DFT results

r²SCAN predicts that the zirconium molybdenum iridium silicide ZrMoIr<sub>2</sub>Si<sub>2</sub> (Pmn2<sub>1</sub>, orthorhombic) has an average volume per atom of 15.0 Å3/atom.
MACE-MPA-0 (machine-learned potential) predicts that ordered Zn<sub>0.75</sub>Hg<sub>0.25</sub>Te (P-43m, cubic) has an average volume per atom of 31.5 Å3/atom.
GGA-PBEsol gives Si3C2Ge (I-4m2) an average volume per atom of 13.1 Å3/atom.
GGA-PBEsol predicts that CoRuCu<sub>2</sub>Al<sub>8</sub> intermetallic (I4/mmm, tetragonal) has an average volume per atom of 15.8 Å3/atom.
GFN1-xTB (tight binding) gives the lead zinc telluride Pb<sub>5</sub>ZnTe<sub>6</sub> (C2/m, monoclinic) an average volume per atom of 29.6 Å3/atom.
r2SCAN+rVV10 gives O1 Pt1 Se1 (P3m1, trigonal) an average volume per atom of 15.0 Å3/atom.
AM05 predicts that Ge2 Pd6 Si1 (P3, trigonal) has an average volume per atom of 14.4 Å3/atom.
rev-vdW-DF2 gives Bi2Se2IBr (Pmn21) an average volume per atom of 32.5 Å3/atom.
PET-OMat-S (machine-learned potential) predicts that B1 In2 P1 Sb2 (P3m1, trigonal) has an average volume per atom of 26.6 Å3/atom.
PET-OMat-S (machine-learned potential) predicts that the cesium lithium gallium chloride Cs<sub>2</sub>LiGaCl<sub>6</sub> (P4/mmm, tetragonal) has an average volume per atom of 28.6 Å3/atom.
As measured, CaF2 (Fm-3m) has a volume of 13.59 Å³/atom (diffraction). PET-OMat-S (machine-learned potential) predicts that fluorite calcium fluoride has an average volume per atom of 14.0 Å3/atom.
GGA-PBE gives ordered Zn<sub>0.75</sub>Cd<sub>0.25</sub>Te (P-43m, cubic) an average volume per atom of 31.1 Å3/atom.
MACE-MPA-0 (machine-learned potential) gives Al1 As1 Ga1 In1 P2 (Cm, monoclinic) an average volume per atom of 23.5 Å3/atom.
PW91 gives Sr3ZrHfSnO9 (Amm2) an average volume per atom of 14.3 Å3/atom.
GGA-PBE gives YScPb intermetallic (I4/mmm, tetragonal) an average volume per atom of 27.5 Å3/atom.
When FeBr2 (P-3m1) is measured, the volume is 25.63 Å³/atom (293 K, diffraction). r2SCAN+rVV10 predicts that CdI2-type iron(II) bromide has an average volume per atom of 24.6 Å3/atom.
MACE-MPA-0 (machine-learned potential) predicts that K1 O6 Sn1 Ti1 Zr1 (Cm, monoclinic) has an average volume per atom of 21.0 Å3/atom.
GGA-PBEsol gives O2 S2 Ta3 (Pm, monoclinic) an average volume per atom of 16.2 Å3/atom.
rev-vdW-DF2 predicts that ordered Sn<sub>0.5</sub>Ge<sub>0.5</sub>Bi<sub>2</sub>Te<sub>4</sub> (C2/m, monoclinic) has an average volume per atom of 33.3 Å3/atom.
GGA-PBEsol gives ordered SrZr<sub>0.5</sub>Ti<sub>0.5</sub>O<sub>3</sub> (I4/m, tetragonal) an average volume per atom of 12.8 Å3/atom.
r2SCAN+rVV10 predicts that Bi1 I2 La1 O2 (P4mm, tetragonal) has an average volume per atom of 25.4 Å3/atom.
LDA predicts that HfSe<sub>2</sub> (hafnium diselenide) (C2/m, monoclinic) has an average volume per atom of 23.4 Å3/atom.
SevenNet-0 (machine-learned potential) gives Al1 B2 P2 Sb1 (P3m1, trigonal) an average volume per atom of 16.8 Å3/atom.
GGA-PBEsol gives Al2 Ga1 In1 N6 Sc2 (C2, monoclinic) an average volume per atom of 10.3 Å3/atom.
In the lab, InTe (Fm-3m) shows a volume of 29.22 Å³/atom (diffraction). PET-OMAD-S (machine-learned potential) predicts that rocksalt indium monotelluride has an average volume per atom of 29.0 Å3/atom.
GGA-PBE gives Co<sub>2</sub>PtNi<sub>4</sub> intermetallic (C2/m, monoclinic) an average volume per atom of 11.8 Å3/atom.
SevenNet-l3i5 (machine-learned potential) gives MoNiAl<sub>4</sub> intermetallic (I4/mmm, tetragonal) an average volume per atom of 17.2 Å3/atom.
MACE-MPA-0 (machine-learned potential) predicts that the hafnium tin oxide HfSn<sub>3</sub>O<sub>8</sub> (P2/m, monoclinic) has an average volume per atom of 12.6 Å3/atom.
LDA gives ScHfCo<sub>2</sub>In intermetallic (Cmmm, orthorhombic) an average volume per atom of 15.6 Å3/atom.
LDA gives In3AlP3As (Cm) an average volume per atom of 24.5 Å3/atom.
MACE-MPA-0 (machine-learned potential) predicts that the indium gallium antimonide In<sub>2</sub>GaSb<sub>3</sub> (Imm2, orthorhombic) has an average volume per atom of 33.9 Å3/atom.
PBE+D3(BJ) predicts that the titanium tin selenide TiSnSe<sub>4</sub> (P2/m, monoclinic) has an average volume per atom of 23.2 Å3/atom.